First-principles data

Crystal, Space group, Case, experiment, Theory, Remark, Computed Eg^dir [eV]
Zn3MgS2Se2, "P3m1, no. 156", +3% uniaxial deformation along [1-100], -, rSCAN, -, 1.992
Pb2TiSnO6, P4/mmm, at 2.5 GPa, -, r²SCAN, -, 2.199
TiSSe, -, "2D slab, constrained to the SnSSe lattice", -, GGA-PBE, -, 0.609
Al2O3, R-3, -, Al2O3 (R-3c): band gap 9.0 eV, PBE0@PBE, -, 8.363
Li2HOI, "Pnma, no. 62", -, -, HSE06@PBE, -, 5.487
Ge8SSe7, "Pm, no. 6", (001)-plane biaxial strain: -3%, -, GGA-PBE, doubtful: the gap is so narrow that the bands may be crossed or inverted, 0.124
MgSnSTe, "R3m, no. 160", (0001)-plane biaxial strain: -1.5%, -, HSE06@PBE, -, 1.391
SnGeSe2, "P4mm, no. 99", -, -, PBEsol0, -, 1.356
MgPb2Se2Te, "P-3m1, no. 164", -, -, HSE06@PBE, -, 1.219
silver sulfobromide, "R3, no. 146", -, -, optB88-vdW, -, 0.895
TiGeSiO6, "P2, no. 3", "uniaxial strain ∥ [010]: -3%, transverse dimensions constant", -, HSE06, -, 6.270
SnPbCl4, -, "2D slab, +1% uniaxial strain along the shortest lattice vector", -, PW91, -, 2.938
cadmium difluoride, "P42/mnm, no. 136", at 2.5 gigapascals, CdF2 (Fm-3m) at ambient pressure: smallest direct gap 8.7 eV, HSE06@PBE, -, 4.819
BiSbS3, "C2, no. 5", -, -, optB88-vdW, -, 1.186
zinc monoxide, "F-43m, no. 216", -, band gap 3.27 eV (zinc blende), PBE0, -, 3.068
Pb4CdZnO6, "Cm, no. 8", constrained to the ZnCdSn4O6 lattice, -, GGA-PBEsol, -, 1.439